We ran r2SCAN+rVV10 on Li4Ca3SnBi2 [I4mm] and found that its magnetic moment per atom is 0.00 Bohr magnetons per atom.

We ran r2SCAN+rVV10 on InBr [Cmcm, orthorhombic] and found that its volume is 31.1 Å^3/atom. Experiment gives it a volume of 32.67 Å³/atom (diffraction).

When AgCsCl2 [Fddd, orthorhombic] is calculated with PBE, the ρ is 3.74 g/cm3, the signed distance to the hull of all other phases (positive above) is 11 meV atom⁻¹ and the cohesive energy (E_coh) is 2.78 eV/atom.

When NiH3AsO6 [P63, hexagonal] is calculated with r2SCAN+rVV10, the volume is 8.4 Å^3/atom.

When PtNiCo4 [P-6, hexagonal] (transition: Curie) is calculated with PBE force theorem, the Weiss constant θ from force-theorem Jij is 1593 K, the magnon bandwidth from the magnetic force theorem is 535 meV and the spin-wave stiffness D from the magnetic force theorem is 848 meV Å².

We ran r2SCAN+rVV10 on KRe3O2N4 [Cm] and found that its formation energy is -0.73 eV/atom.

We ran r2SCAN on NiMnC4N4 [Immm, orthorhombic] and found that its largest site-resolved magnetic moment is 4.04 μ_B, its spontaneous magnetization is 0.00 T and its energy of the lowest non-ferromagnetic order relative to the ferromagnetic state is -28 meV per magnetic atom.

When ReW3B2 [Fmm2, orthorhombic] is calculated with r2SCAN, the formation energy is -0.26 eV/atom.

We ran r2SCAN on Li4BeAs2 [R3m] and found that its calculated electronic band gap is 1.44 eV.

We ran r2SCAN on cubic quadruple perovskite Mn7PrO12 and found that its ρ is 5.77 g/cm3, its signed distance to the hull of all other phases (positive above) is 9 meV atom⁻¹ and its DOS at the Fermi level is 0.16 per eV per atom.

When Os2BaO6 [Fm-3m, cubic] is calculated with r2SCAN linear response, Monte Carlo, the Néel temperature from linear-response theory is 809 K.

When SCl4 [I-43m, cubic] is calculated with PBE+D3, the ρ is 2.20 g/cm3.

When Pd2PbO4 [I41/a, tetragonal] is calculated with PBE, the magnetic moment per atom is 0.00 Bohr magnetons per atom.

We ran r2SCAN+rVV10 on Bi3TlO4Br2 [P4/mmm, tetragonal] and found that its formation energy is -1.27 eV/atom.

We ran HSE06 on LaBO3 [R3m, rhombohedral] and found that its calculated electronic band gap is 5.72 eV.

When SiHBr3·H2O [P1, triclinic] is calculated with rVV10, the calculated smallest direct band-gap energy Eg,dir is 4.01 eV.